Crystal & Space group & System & Method & Remark & Cell volume per atom [Å³/atom] & measured \\
\hline
Au2SnSb & R3m & - & GGA-PBEsol & - & 23.1 & - \\
HgAg2GeTe2S2 & C2 & - & vdW-DF & - & 29.2 & - \\
TlKTe2 & I4/mcm & - & HISS & - & 35.5 & - \\
Pb2HgI4 & C2/m & - & rev-vdW-DF2 & - & 49.3 & - \\
trigonal barium disilicide & P-3m1 & - & HISS & - & 25.3 & volume 25.20 Å³/atom (diffraction) \\
EuCuSF & P4/nmm & - & GGA-PBEsol & - & 15.6 & volume 16.85 Å³/atom (diffraction) \\
Rh6Sm2BC & Fm-3m & - & mBEEF & doubtful: the cell isn't fully relaxed & 14.7 & - \\
HgCN2 & P21/c & - & r²SCAN+rVV10 & - & 15.0 & volume 15.25 Å³/atom (diffraction) \\
Sn3Si5GeC3 & Cm & ε_biax = -1.5% in the (001) plane & PET-OMAD-S (machine-learned potential) & - & 17.6 & - \\
Si3C & C2/m & ε_biax = +0.75% in the (001) plane & GFN1-xTB (tight binding) & - & 16.4 & - \\
Zn5MgSSe5 & Cm & - & N12 & - & 21.7 & - \\
AgCu5 & P-62m & - & r²SCAN+SOC & - & 12.5 & - \\
Al3NP2 & P63mc & - & PET-MAD-S 1.6 (machine-learned potential) & - & 16.9 & - \\
PdK2S3 & C2/m & - & HSE & - & 23.4 & - \\
Mg3PtZn2 & P4/mmm & - & HSE & - & 17.1 & - \\
MgHg4Se4Te & Imm2 & - & mBEEF & - & 30.1 & - \\
NiBaBr6 & R-3m & - & r²SCAN+rVV10 & - & 28.1 & - \\
tin sesquioxide (Sn2O3) & P21/c & ε_biax = -1.5% in the (001) plane & r²SCAN+D3(BJ) & - & 13.6 & - \\
cubic barium stannate & - & - & rev-vdW-DF2 & - & 14.3 & volume 13.87 Å³/atom (diffraction) \\
InSrCsI6 & P312 & - & rSCAN & - & 53.7 & - \\
IrTaSi & F-43m & uniaxially strained by -3% along [111] & r²SCAN & - & 17.1 & unstrained IrTaSi (Pnma): volume 14.64 Å³/atom (diffraction) \\
rock-salt tantalum carbide & Fm-3m & ε_biax = +1.6% in the (110) plane & N12 & - & 10.9 & unstrained TaC (Fm-3m): volume 11.04 Å³/atom (diffraction) \\
GaLaF6 & Fm-3m & - & GGA-PBEsol & - & 18.6 & - \\
Ge3Bi2Se2Te4 & R3m & - & r²SCAN+rVV10 & - & 28.7 & - \\
AlCuAuZr & F-43m & - & SOGGA11 & - & 17.0 & - \\
RuZrSi2 & R-3m & - & HSE & - & 15.5 & - \\
Al2Ta2Ti & P4/mbm & - & MACE-MPA-0 (machine-learned potential) & - & 16.9 & - \\
Ru2HfSi2 & I4/mmm & - & HSE & - & 15.2 & - \\
NiAl & Cmcm & - & LDA & - & 11.7 & NiAl (Pm-3m): volume 11.96 Å³/atom (diffraction) \\
PdWNbZr & Immm & uniaxially strained by +1% along [010] & r²SCAN & - & 17.4 & - \\
ZnPt2Cu & I-4m2 & - & GGA-PBEsol & - & 13.8 & - \\
TiZrSi & I4/mmm & ε_biax = +2.4% in the (001) plane & r²SCAN & - & 18.2 & - \\